1. gold copper fluoride AuCuF6 (R-3, rhombohedral): r²SCAN volume 14.0 Å³ per atom
2. intermetallic YAl2 (P63/mmc, hexagonal): r²SCAN volume 20.2 Å³ per atom
3. lithium scandium platinum silicide LiScPtSi (F-43m, cubic), +1% biaxial strain parallel to (001): PBEsol volume 14.6 Å³ per atom
4. Al4SiC4 (P63mc), +1% uniaxial strain along [1-100]: PET-OMat-S+D3(BJ) (machine-learned potential) volume 11.2 Å³ per atom; vs expt.: unstrained Al4SiC4 (P63mc): volume 11.20 Å³/atom (298 K, diffraction)
5. rhombohedral LaAlO3 (R-3c), -1.6% uniaxial strain along [0001]: MS1 volume 10.9 Å³ per atom; vs expt.: unstrained LaAlO3 (R-3c): volume 10.85 Å³/atom (diffraction)
6. intermetallic SrNi2Cd (R-3m, rhombohedral): TM volume 21.0 Å³ per atom
7. RbNa2H3 (Immm), -0.75% uniaxial strain along [001]: mBEEF volume 18.8 Å³ per atom
8. intermetallic Pt3Rh (Pm-3m, cubic), under 6 GPa pressure: SCAN volume 14.2 Å³ per atom